Calculated properties

Crystal & Symmetry & Functional & Remark & Result & experiment \\
\hline
LiInPu2Cl8 & P2/m & HSE06 & - & calculated least direct gap 2.53 eV & - \\
Ho(TeO3)Cl & Pnma & HSE06 & 4f levels left out & calculated least direct gap 5.36 eV; calculated band gap with spin-orbit coupling 5.26 eV; calculated least direct gap with spin-orbit coupling 5.33 eV & - \\
C$_{18}$H$_{13}$NO$_{2}$ & P$\bar{1}$ & HSE06 & - & calculated least direct gap 2.29 eV; calculated band gap with spin-orbit coupling 2.27 eV & - \\
Rb5OsO6 & C2/m & HSE06 & - & calculated least direct gap 1.39 eV & - \\
RbLaTe4 & P4/nbm & HSE06 & - & calculated least direct gap 1.81 eV; calculated band gap with spin-orbit coupling 0.94 eV; calculated least direct gap with spin-orbit coupling 1.72 eV & - \\
C10H6Cl3NO2S & P-1 & HSE06 & - & calculated least direct gap 2.13 eV; calculated band gap with spin-orbit coupling 2.10 eV & - \\
Rb2 Se3 V1 & C2/m & HSE06 & - & calculated least direct gap 2.26 eV & - \\
C$_{11}$H$_{11}$NO$_{5}$ & P$\bar{1}$ & HSE06 & - & calculated least direct gap 3.83 eV; calculated band gap with spin-orbit coupling 3.77 eV & - \\
Li3CeBi2Se6 & C2/m & HSE06 & - & calculated least direct gap 2.50 eV & - \\
O6 Sc1 V2 & Cm & r2SCAN+U & - & calculated least direct gap 0.70 eV & - \\
CoFeSbO6 & P-31c & r2SCAN+U & - & calculated least direct gap 0.94 eV; calculated band gap with spin-orbit coupling 0.89 eV & - \\
Ca4 Mn4 O11 & P2$_{1}$ & r2SCAN+U & - & calculated least direct gap 1.42 eV & - \\
Cs2 Ge1 I4 & I4/mmm & HSE06 & - & calculated least direct gap 1.35 eV; calculated band gap with spin-orbit coupling 1.20 eV; calculated least direct gap with spin-orbit coupling 1.20 eV & - \\
Sr2Ca(AsO4)2 & R-3m & HSE06 & - & calculated least direct gap 6.23 eV; calculated band gap with spin-orbit coupling 6.15 eV & - \\
Ac1 Fr1 Se2 & R$\bar{3}$m & HSE06 & - & calculated least direct gap 3.34 eV; calculated band gap with spin-orbit coupling 2.99 eV; calculated least direct gap with spin-orbit coupling 3.07 eV & - \\
C$_{10}$H$_{8}$CuN$_{2}$O$_{6}$V$_{2}$ & P$\bar{1}$ & HSE06 & - & calculated least direct gap 3.46 eV & - \\
Rb3PuCl6 & P21/c & HSE06 & - & calculated least direct gap 3.78 eV & - \\
Cl2 Co2 O3 Te1 & P2$_{1}$/m & r2SCAN+U+rVV10 & - & calculated least direct gap 3.10 eV; calculated band gap with spin-orbit coupling 3.06 eV & - \\
B2 Fr2 S5 & Cmcm & HSE06 & - & calculated least direct gap 3.55 eV; calculated band gap with spin-orbit coupling 3.54 eV; calculated least direct gap with spin-orbit coupling 3.54 eV & - \\
Cm$_{2}$SBr$_{4}$ & C2/c & HSE06 & - & calculated least direct gap 4.07 eV; calculated band gap with spin-orbit coupling 3.74 eV & - \\
YCrF7 & P21/c & r2SCAN+U & - & calculated least direct gap 1.10 eV & - \\
Al1 O4 W1 & Cmmm & HSE06 & - & calculated least direct gap 1.98 eV & - \\
O2 S1 Sm2 & P$\bar{3}$m1 & HSE06 & 4f levels left out & calculated least direct gap 4.45 eV & - \\
Ca2 Mg1 O8 Ra1 Si2 & P$\bar{3}$ & HSE06 & - & calculated least direct gap 6.81 eV; calculated band gap with spin-orbit coupling 6.64 eV; calculated least direct gap with spin-orbit coupling 6.75 eV & - \\
Bi2 Cs2 S5 Zn1 & Pnma & HSE06 & - & calculated least direct gap 2.48 eV; calculated band gap with spin-orbit coupling 1.74 eV; calculated least direct gap with spin-orbit coupling 1.82 eV & - \\
Ca3MgSn2 & Ibam & r2SCAN & - & calculated least direct gap 0.52 eV; calculated band gap with spin-orbit coupling 0.40 eV & - \\
Ba2CeCu2S5 & C2/m & HSE06 & - & calculated least direct gap 1.57 eV; calculated band gap with spin-orbit coupling 1.19 eV; calculated least direct gap with spin-orbit coupling 1.45 eV & - \\
Ba2 Cl1 N1 & R$\bar{3}$m & HSE06 & - & calculated least direct gap 1.89 eV; calculated band gap with spin-orbit coupling 1.88 eV & - \\
BaIn2P2 & P2/m & HSE06 & - & calculated least direct gap 1.19 eV; calculated band gap with spin-orbit coupling 1.19 eV & - \\
Ce1 H4 Tc1 & Ama2 & HSE06 & - & calculated least direct gap 2.11 eV & - \\
DyNiSb & F-43m & HSE06 & 4f levels left out & calculated least direct gap 1.54 eV; calculated band gap with spin-orbit coupling 0.43 eV; calculated least direct gap with spin-orbit coupling 1.46 eV & band gap = 0.13 eV (quoted experiment) \\
Rh2 S6 Sn1 Tl2 & P$\bar{3}$1m & HSE06 & - & calculated least direct gap 1.35 eV; calculated band gap with spin-orbit coupling 0.98 eV; calculated least direct gap with spin-orbit coupling 1.27 eV & - \\